Calculated properties

HSE06 predicts that PdPtBr4 [P-1] has a calculated band gap Eg of 1.94 eV.
HSE06 predicts that Li2AlRhS4 [P-3m1] has a calculated band gap Eg of 2.39 eV.
r²SCAN predicts that KNbMnH6 [C2/c] has a calculated band gap Eg of 0.24 eV.
GW (G0W0 from r2SCAN) gives Li3VO4 [P63mc] (start: r²SCAN) a calculated band gap Eg of 7.03 eV. As measured, Li3VO4 (Pmn21) has an optical gap of 3.87 eV (single crystal, UV-visible transmission edge).
r²SCAN gives MgB4 [Pnma] a calculated band gap Eg of 0.44 eV.
r²SCAN gives TlPO4 [I-4] a calculated band gap Eg of 2.41 eV.
GGA-PBE gives Gd2O3 [R-3c] a calculated band gap Eg of 3.48 eV. Experimentally, Gd2O3 (bixbyite, Ia-3) has a band gap of 5.3 eV.
HSE06 gives SrYbF4 [I4_1/amd] a calculated band gap Eg of 2.14 eV.
an optimally tuned hybrid with spin-orbit coupling gives PbSn2BrF5 [Cm] a calculated band gap Eg of 4.54 eV.
HSE06 gives ZrI3 [C2/m] a calculated band gap Eg of 0.98 eV.
r²SCAN predicts that RbCu2F7 [P4/nbm] has a calculated band gap Eg of 1.58 eV.
HSE06 predicts that Ag2SiF6 [P-3m1] has a calculated band gap Eg of 4.48 eV.
r²SCAN predicts that Ca2GaAs [Cmcm] has a calculated band gap Eg of 0.00 eV.
HSE06 predicts that CaCuOF [P4/nmm] has a calculated band gap Eg of 1.54 eV.
r²SCAN gives Na3LaO3 [Pm-3m] a calculated band gap Eg of 1.35 eV.
r²SCAN gives Ca12Pt7 [Im-3] a calculated band gap Eg of 0.00 eV.